Simulation summary

monoclinic ordered MoSe1.25Te0.75 [No. 6], -1.5% biaxial strain parallel to (001); HSE06; calculated E_gap: 1.1 eV
wurtzite AlAs [P63mc]; HSE06; calculated E_gap: 2.4 eV [measured: AlAs (F-43m): band gap = 2.16 eV]
rhombohedral yttrium scandium indium nitride YSc2InN4 [No. 160]; HSE06+D3(BJ); calculated E_gap: 1.8 eV
tetragonal GeZr4O10 [No. 139], 8 GPa; r2SCAN+rVV10; calculated E_gap: 0.6 eV
monoclinic CuSbSe2O8 [No. 6]; HSE06; calculated E_gap: 1.2 eV
rhombohedral Bi2Te3 [No. 166]; HSEsol; calculated E_gap: 0.0 eV [measured: band gap = 0.15 eV (tellurobismuthite)]
cubic cadmium zinc aluminum oxide CdZnAl4O8 [No. 216], 20 GPa; PBEsol0; calculated E_gap: 6.3 eV
trigonal CdBeNCl [No. 156]; WC; calculated E_gap: 0.6 eV
monoclinic platinum phosphide PtP2 [No. 15], in the NiP2 lattice; r2SCAN (remark: doubtful); calculated E_gap: 0.3 eV
hexagonal In2SrSbP [No. 186], +1.5% [0001] uniaxial strain; TASK; calculated E_gap: 0.6 eV
hexagonal ordered GaTe0.5Se0.5 [No. 186], +3% biaxial strain in (0001), no Poisson relaxation; PBEsol+D3(BJ); calculated E_gap: 0.3 eV [measured: GaTe0.5Se0.5 (alloy, monoclinic, C2/m): band gap = 1.8 eV (nanostructure, photoluminescence)]
cubic ZrBaO3 [No. 221], +0.8% [111] uniaxial strain; r2SCAN; calculated E_gap: 3.8 eV [measured: unstrained ZrBaO3 (Pm-3m): band gap = 4.97 eV (powder, 295 K, diffuse reflectance)]